Simulation summary

Compound & Symmetry & Case & Method & Formation enthalpy [eV atom⁻¹] & experimental value \\
\hline
Sc$_4$Mo$_2$C$_3$O$_3$ & P-3m1, No. 164 & - & DFT-r2SCAN & -1.77 & - \\
SrNi$_4$BeSi$_3$ & Cmcm, No. 63 & - & DFT-r2SCAN & -0.54 & - \\
SnSbTe & R-3m, No. 166 & - & r2SCAN+rVV10 & -0.12 & - \\
LiPb$_3$MnTa$_4$S$_9$ & R3m, No. 160 & - & r2SCAN+rVV10 & -1.10 & - \\
Ba$_2$CuZrN$_3$ & P4/nmm, No. 129 & - & r2SCAN+rVV10 & -1.09 & - \\
Zn3WO6 & R-3 & - & DFT-r2SCAN & -1.84 & - \\
BiMg$_2$Se$_3$F & P2/c, No. 13 & nonmagnetic calculation & r2SCAN+rVV10 & -1.55 & - \\
K$_3$BaBi$_4$MnFe$_7$O$_{20}$ & Pmm2, No. 25 & - & DFT-r2SCAN & -1.70 & - \\
BaY$_3$InSi$_2$ & Pmmm, No. 47 & - & DFT-r2SCAN & -0.69 & - \\
LuSc$_3$O$_6$ & R3, No. 146 & - & DFT-r2SCAN & -3.81 & - \\
InGa$_3$Sb$_4$ & C2, No. 5 & - & r2SCAN+rVV10 & -0.20 & - \\
BeAlBON$_2$ & R3m, No. 160 & - & DFT-r2SCAN & -1.73 & - \\
Nb$_{15}$Fe$_{16}$Sb$_{16}$ & P-42m, No. 111 & - & DFT-r2SCAN & -0.20 & - \\
V$_2$Cr$_3$Si & Cmcm, No. 63 & - & DFT-r2SCAN & -0.22 & - \\
NaFe2SbO6 & Pbcm & - & r2SCAN+U & -1.72 & - \\
SbSiTe4 & C2/m & - & r2SCAN+rVV10 & -0.04 & - \\
Na$_3$MoN$_3$ & Cmc2$_1$, No. 36 & - & DFT-r2SCAN & -0.54 & - \\
LaMnHfO5 & Cc & - & r2SCAN+U & -3.25 & - \\
antifluorite Be$_2$C & - & - & DFT-r2SCAN & -0.29 & formation enthalpy -117 kJ/mol, or -0.404 eV per atom (at 298 K, by solution calorimetry) \\
ZrCoNi2P & Pmma & - & r2SCAN+rVV10 & -0.70 & - \\
RbCaScS$_3$ & P2$_1$/m, No. 11 & - & r2SCANh & -2.15 & - \\
Cs$_{23}$Ba$_3$GdNi$_4$F$_{48}$ & P1, No. 1 & - & r2SCAN+U & -2.86 & - \\
FeIn$_2$Se$_4$ & I-4, No. 82 & - & r2SCAN+rVV10 & -0.57 & - \\
MgB$_2$C$_3$ & C2/c, No. 15 & - & DFT-r2SCAN & -0.12 & - \\
Ti$_4$FeC$_3$ & Pmma, No. 51 & nonmagnetic calculation & DFT-r2SCAN & -0.64 & - \\
FeSc$_3$O$_6$ & R-3, No. 148 & - & r2SCAN+U & -3.37 & - \\
CaCd$_2$Cl$_6$ & P-31m, No. 162 & - & DFT-r2SCAN & -1.82 & - \\
Mo$_3$Fe$_3$CH$_2$ & Fd-3m, No. 227 & - & DFT-r2SCAN & 0.03 & - \\
LaBiO$_4$ & C2/c, No. 15 & - & DFT-r2SCAN & -2.16 & - \\
GeSe$_2$S & Pna2$_1$, No. 33 & - & DFT-r2SCAN & -0.24 & - \\
Sr$_2$Cu$_2$IrO$_5$ & Cmce, No. 64 & - & DFT-r2SCAN & -1.65 & - \\
Ta$_3$Ni$_2$Ga & Fd-3m, No. 227 & - & DFT-r2SCAN & -0.25 & - \\